When Pd3Cu3Sb2 (space group Pmm2) is calculated with PET-OMat-S (machine-learned potential) (remark: without LO-TO splitting), the maximum zone-center phonon frequency (no LO-TO splitting) is 191 cm⁻¹.
When Ru$_{3}$Rh$_{2}$Al$_{5}$ (space group #123) (+2% biaxial strain in the (100) plane) is calculated with DFT-PBEsol (remark: doubtful: the k-mesh, or the interpolation on it, may be too coarse), the DOS at the Fermi level is 0.564 states/eV per atom.
When ordered Na$_{0.5}$Li$_{0.5}$FeSb (space group #99) is calculated with MACE-MPA-0 (machine-learned potential), the mean atomic volume is 20.5 Å³ per atom.
We ran MACE-MPA-0 (machine-learned potential) on HfCo$_{3}$P$_{2}$ (space group #191) and found that its incompressibility is 230 GPa.
When ordered GeS$_{0.5}$Se$_{0.25}$Te$_{0.25}$ (space group #12) is calculated with DFT (LDA), the mean atomic volume is 21.3 Å³ per atom.
When nickel bromide (NiBr$_{2}$) (space group #164) is calculated with LDA (VWN), the highest spin moment of any atom is 1.331 μ_B. Measurements on NiBr2 (R-3m) find an ordered moment of 2 μB (for Ni).
We ran DFT-r2SCAN on NiFeAlO4 (space group Imma) and found that its highest spin moment of any atom is 4.110 μ_B.
When GeBi2Te4 (space group R3m) (+1.5% biaxial strain in the (0001) plane) is calculated with r2SCAN+rVV10, the elastic strain energy is 3.169 meV per atom and the average in-plane stress (tensile positive) is 1.022 GPa.
We ran DFT-PBEsol on CoRu (space group #129) (remark: without LO-TO splitting) and found that its maximum zone-center phonon frequency (no LO-TO splitting) is 252 cm⁻¹.
When NbWGeSi$_{3}$ (space group #38) is calculated with DFT-r2SCAN, the D(E) averaged from about 0.2 eV below to about 0.2 eV above E$_{F}$ is 0.247 states/eV per atom.
When SrAu$_{2}$ZrSe$_{4}$ (space group #44) is calculated with PET-OMAD-S (machine-learned potential) (remark: without LO-TO splitting), the maximum zone-center phonon frequency (no LO-TO splitting) is 246 cm⁻¹.
We ran revTPSS on Bi2FeAlO6 (space group R3) and found that its highest spin moment of any atom is 3.991 μ_B.
When ordered Si$_{2}$Ge$_{0.5}$Sn$_{0.5}$C (space group #6) (+1.5% biaxial strain in the (100) plane) is calculated with DFT-PBE, the D(E) averaged from about 0.2 eV below to about 0.2 eV above E$_{F}$ is 0.251 states/eV per atom.
We ran DFT-PBEsol on Hf$_{5}$AlSiC$_{3}$ (space group #160) and found that its mean atomic volume is 15.1 Å³ per atom.
We ran r2SCAN+D3(BJ) on Ca$_{2}$OI$_{2}$ (space group #65) (remark: doubtful: it includes the strain energy of another functional's geometry) and found that its ΔE$_{f}$ is -2.25 eV atom⁻¹.
We ran PBE+U on CsFeS2O8 (space group P-3m1) and found that its highest spin moment of any atom is 4.370 μ_B.